First-principles data

monoclinic In4O8Si in C2/m (keeping the Y4SiO8 lattice) was studied in r2SCAN (remark: doubtful), where its hole effective mass mh* harmonically averaged over directions equals 5.093 m_e.
Within WC, NaFeAlH6 in P312 (remark: doubtful) is found to have a hole effective mass mh* harmonically averaged over directions of 6.240 m_e.
monoclinic Ba2H3N3Sr4 in C2/m ((010)-plane biaxial strain: +1%) was studied in vdW-DF2 (remark: doubtful), where its hole effective mass mh* harmonically averaged over directions equals 3.309 m_e.
triclinic C14H16Cl2N2O6 in P-1 (0.5 GPa) was studied in rVV10 (remark: doubtful), where its hole effective mass mh* harmonically averaged over directions equals 5.332 m_e.
monoclinic H2KO3PS in Cm ((001)-plane biaxial strain: +2%) was studied in LAK, where its hole effective mass mh* harmonically averaged over directions equals 6.077 m_e, its elastic strain energy equals 1.929 meV atom⁻¹ and its direction-averaged in-plane stress σip (positive for tension) equals 1.379 GPa.
orthorhombic F3NS in Pnma (2 GPa) was studied in v2-sregTM, where its hole effective mass mh* harmonically averaged over directions equals 2.643 m_e.
tetragonal calcium indium oxide in I4/mmm was studied in SCAN, where its hole effective mass mh* harmonically averaged over directions equals 1.605 m_e.
Within r2SCAN+D3(BJ), C10H15N3S8 in P1 (remark: doubtful) is found to have a hole effective mass mh* harmonically averaged over directions of 7.578 m_e.
Rb2Cu2STe in Amm2 was studied in MGGAC (remark: doubtful), where its hole effective mass mh* harmonically averaged over directions equals 0.725 m_e.
monoclinic magnesium metagermanate in P21/m (+1.5% axial strain in the [010] direction) was studied in r2SCAN+D3(BJ), where its hole effective mass mh* harmonically averaged over directions equals 3.547 m_e, its elastic strain energy equals 2.269 meV atom⁻¹ and its uniaxial stress (tension positive) equals 4.394 GPa.
ilmenite zinc tin trioxide (-3% axial strain in the [0001] direction) was studied in PBEsol+D3, where its hole effective mass mh* harmonically averaged over directions equals 2.387 m_e, its elastic strain energy equals 4.931 meV atom⁻¹ and its uniaxial stress (tension positive) equals -5.055 GPa.
In the lab, unstrained Bi2O2Se (I4/mmm) shows a hole mass of 0.3 m_e (single crystal, transverse, ARPES). Within PBEsol, tetragonal bismuth oxyselenide in I4/mmm (-1.5% axial strain in the [100] direction) is found to have a hole effective mass mh* harmonically averaged over directions of 0.457 m_e, an elastic strain energy of 1.576 meV atom⁻¹ and a uniaxial stress (tension positive) of -1.839 GPa.
Within r2SCAN, Cu2B2SSe3 in C2 (C2 order with 42% unlike pairs) is found to have a hole effective mass mh* harmonically averaged over directions of 0.469 m_e and a ΔE relative to the C2 ordered structure (50% unlike pairs) of 6.522 meV atom⁻¹.
Within LDA, trigonal lanthanum scandium oxide in P3m1 is found to have a hole effective mass mh* harmonically averaged over directions of 2.049 m_e.
Within vdW-DF-C09, rock-salt RbF in Fm-3m (+2% uniaxial strain along [001], other dimensions held) (remark: doubtful) is found to have a hole effective mass mh* harmonically averaged over directions of 2.683 m_e.
p-chloranil (C6Cl4O2) ((001)-plane biaxial strain: +1.5%) was studied in rVV10 (remark: doubtful), where its hole effective mass mh* harmonically averaged over directions equals 2.421 m_e.
Within r2SCAN, monoclinic AgCa2S4Sc in P2/m (uniaxial ε_[100] = +2.4%, ε⊥ = 0) is found to have a hole effective mass mh* harmonically averaged over directions of 0.613 m_e, an elastic strain energy of 4.355 meV atom⁻¹ and a uniaxial stress (tension positive) of 2.841 GPa.
monoclinic CsNa2OSe3Ta in Cm was studied in PBEsol, where its hole effective mass mh* harmonically averaged over directions equals 1.053 m_e.
tetragonal ordered CuCl0.5I0.25Br0.25 in I-4 was studied in PBEsol, where its hole effective mass mh* harmonically averaged over directions equals 0.538 m_e.
orthorhombic ordered Ga0.5In0.5P0.625As0.375 in Pmm2 was studied in r2SCAN, where its hole effective mass mh* harmonically averaged over directions equals 0.154 m_e.
Within r2SCAN+SOC, orthorhombic silver aluminum disulfide in Pna21 (remark: doubtful) is found to have a hole effective mass mh* harmonically averaged over directions of 1.097 m_e.
Within r2SCAN, trigonal BaMg2O8P2 in P-3 ((0001)-plane biaxial strain: -3%) (remark: doubtful) is found to have a hole effective mass mh* harmonically averaged over directions of 8.075 m_e.
rhombohedral Al3As7Ga3In in R3m was studied in r2SCAN, where its hole effective mass mh* harmonically averaged over directions equals 0.240 m_e.
tetragonal CdPb3Se4 in I-42m was studied in MS-PBEl, where its hole effective mass mh* harmonically averaged over directions equals 0.642 m_e.
orthorhombic AgCuSb2Se4 in Pmn21 was studied in r2SCAN, where its hole effective mass mh* harmonically averaged over directions equals 0.771 m_e.
Within r2SCAN, orthorhombic Mg2Pb3S3Se2 in Imm2 (4 GPa) is found to have a hole effective mass mh* harmonically averaged over directions of 0.248 m_e.
Within rVV10, triclinic C3Se8 in P-1 (1 GPa) is found to have a hole effective mass mh* harmonically averaged over directions of 0.905 m_e.
Within PBEsol, orthorhombic O12Sn3SrTi4 in Amm2 (16 GPa) is found to have a hole effective mass mh* harmonically averaged over directions of 0.473 m_e.
Within HSE06, tetragonal KLiTe2Zn in I-4m2 (remark: doubtful) is found to have a hole effective mass mh* harmonically averaged over directions of 0.586 m_e.
orthorhombic ClLaSe in Pmmn (keeping the YSeCl lattice) was studied in HSE06+D3 (remark: doubtful), where its hole effective mass mh* harmonically averaged over directions equals 0.485 m_e.
Within r2SCAN, K2PbBr6 in I4/m (remark: doubtful) is found to have a hole effective mass mh* harmonically averaged over directions of 2.239 m_e.
Within PBEsol, K2LaYO4 in P2/m is found to have a hole effective mass mh* harmonically averaged over directions of 1.151 m_e and a median of the energy distribution of optical transitions of 8.640 eV.